Q: What does GW (G0W0 from r2SCAN) give for TlVF8 [Amm2]?
A: The onset of the high-absorption region (α ≥ 10/μm) is 5.665 eV, the R at 589 nm is 6.747 %, the index of refraction at 589 nm is 1.702, the k at 589 nm is 0.000, the index of refraction at 193 nm is 2.415 and the k at 193 nm is 0.768.

Task: estimate the SOGGA result for La2MnIr3As4 [P-4m2] (remark: doubtful: it includes the strain energy of another functional's geometry).
Answer: heat of formation -0.77 eV atom⁻¹

Q: What does TASK give for B1 HfN (ε_[111] = -1.2%, uniaxial)?
A: The calculated bandgap is 0.00 eV.
In the lab, unstrained HfN (Fm-3m) shows a band gap of 0 eV (a metal, no gap).

Q: What does PBEsol give for Al2Ga2N2PAs [Cm]?
A: The heat of formation is -0.45 eV atom⁻¹.

Task: estimate the r2SCAN result for Ru2Co3PtAl2 [Pmmm].
Answer: volume per atom 12.4 Å3/atom

Q: What does HSE06 give for Pt2Ni3Sn4 [P3m1]?
A: The heat of formation is -0.44 eV atom⁻¹.

Task: estimate the PET-OMAD-S+D3(BJ) (machine-learned potential) result for CO2-III (ε_[100] = -1.2%, uniaxial).
Answer: volume per atom 14.8 Å3/atom
When unstrained CO2 (Pa-3) is measured, the volume is 14.82 Å³/atom (150 K, diffraction).

Q: What does MACE-MPA-0 (machine-learned potential) give for HfZrIr2Co2Tl2 [P-4m2] (remark: without LO-TO splitting)?
A: The top zone-centre optical mode is 185 cm-1.

Q: What does RPA@r2SCAN give for NaNbO3 [P4mm]?
A: The heat of formation is -2.64 eV atom⁻¹.
When NaNbO3 (orthorhombic, Pbcm) is measured, the formation enthalpy is -1287 kJ/mol, or -2.668 eV/atom (298 K).

Q: What does SCAN give for C15 HfW2 [Fd-3m]?
A: The volume per atom is 17.8 Å3/atom.
In the lab, it shows a volume of 18.23 Å³/atom (diffraction).

Task: estimate the r2SCAN result for Al2NbVO8 [Pmma] ((001) plane strained biaxially by -1.2%).
Answer: harmonic mean of the directional hole effective masses 1.575 m0

Task: estimate the LAK result for Mg3Pd4Pb2 [P-3m1].
Answer: D(E) averaged from about 0.2 eV below to about 0.2 eV above E_F 0.277 states/eV per atom

Q: What does HSE06+D3 give for Cu2BiSbS2Cl4 [Amm2]?
A: The calculated bandgap is 1.44 eV.

Task: estimate the LDA result for AlB2-type PuB2 [P6/mmm] (ε_[0001] = +1%, uniaxial) (remark: not the ground state).
Answer: D(E) averaged from about 0.2 eV below to about 0.2 eV above E_F 1.814 states/eV per atom, mean Fermi velocity ⟨v_F⟩ 1.472 10⁵ m/s, spin polarization around the Fermi energy 65.55 %, maximum site-projected spin moment 3.505 μB, strain energy 1.198 meV atom⁻¹ and uniaxial stress (tension positive) 3.579 GPa

Task: estimate the MACE-MPA-0 (machine-learned potential) result for W5MoN6 [P3m1].
Answer: heat of formation -0.17 eV atom⁻¹

Task: estimate the PBEsol result for beta′-AgZn.
Answer: volume per atom 15.1 Å3/atom
Experiment gives it a volume of 15.72 Å³/atom (diffraction).

Q: What does PBEsol give for BaLa2MgS5 [I4/mcm] (ε_[110] = +1%, uniaxial)?
A: The calculated E_g (direct) is 1.267 eV.

Q: What does LDA give for AlIn2N3 [Cmc2_1]?
A: The calculated E_g (direct) is 0.985 eV.

Task: estimate the PBEsol result for Sn7S6Se [R-3] ((11-20) plane strained biaxially by +2.25%).
Answer: length of lattice vector c 10.23 angstrom, calculated density 5.314 g/cm³, ⟨d_NN⟩ 2.861 angstrom, minimum first-shell distance around S 2.835 angstrom, maximum first-shell bond length around sulfur 2.965 angstrom and lattice strain perpendicular to the (11-20) planes -2.086 %

Task: estimate the LAK result for SrCu [Pm-3m].
Answer: calculated bandgap 0.00 eV

Task: estimate the LDA result for BaIrCu2 [R-3m] (fixed BaNiCu2 cell).
Answer: D(E) averaged from about 0.2 eV below to about 0.2 eV above E_F 0.577 states/eV per atom and mean Fermi velocity ⟨v_F⟩ 3.863 10⁵ m/s

Task: estimate the TM result for ZrFe5B2 [Immm] (magnetic ordering: ferromagnetic).
Answer: D(E) averaged from about 0.2 eV below to about 0.2 eV above E_F 0.552 states/eV per atom, spin polarization around the Fermi energy -14.74 % and maximum site-projected spin moment 2.081 μB

Q: What does PET-MAD-S 1.6 (machine-learned potential) give for In2Te3 [F-43m] (remark: doubtful: it includes the strain energy of another functional's geometry)?
A: The heat of formation is -0.42 eV atom⁻¹.
Experimentally, In2Te3 (cubic, F-43m) has a formation enthalpy of -191.6 kJ/mol (298 K).

Q: What does r2SCAN give for Mo5Ge3 [I4/mcm] (under +2.25% shear between [100] and [001])?
A: The ⟨d_NN⟩ is 2.556 angstrom, the minimum first-shell distance around Ge is 2.479 angstrom and the maximum first-shell bond length around germanium is 2.838 angstrom.

Task: estimate the LDA result for Hf3VFe4 [P4/mmm].
Answer: calculated bandgap 0.00 eV

Q: What does PBEsol give for Mn4Co2GaSi [P-4m2] (remark: doubtful)?
A: The D(E) averaged from about 0.2 eV below to about 0.2 eV above E_F is 0.524 states/eV per atom, the spin polarization around the Fermi energy is 93.84 % and the maximum site-projected spin moment is 2.616 μB.

Task: estimate the rev-vdW-DF2 result for PdO2F2 [P-1] ((100) plane strained biaxially by +1.6%).
Answer: CBM effective mass 2.05 m0

Q: What does LDA give for W4SeTe7 [P3m1]?
A: The harmonic mean of the directional hole effective masses is 1.368 m0.

Q: What does r2SCAN give for Ruddlesden-Popper Ba2ZrO4 [I4/mmm]?
A: The calculated E_g (direct) is 3.751 eV.

Task: estimate the PET-OMAD-S+D3(BJ) (machine-learned potential) result for C6H5BrN2 [P-1] (at p = 4 GPa).
Answer: volume per atom 9.3 Å3/atom

Q: What does PBEsol give for Ba2Sr2Zn [I4/mmm]?
A: The D(E) averaged from about 0.2 eV below to about 0.2 eV above E_F is 1.159 states/eV per atom.

Q: What does optB88-vdW give for Fe3PtNi12 [P4/mmm]?
A: The net magnetization is 0.99 μB/atom.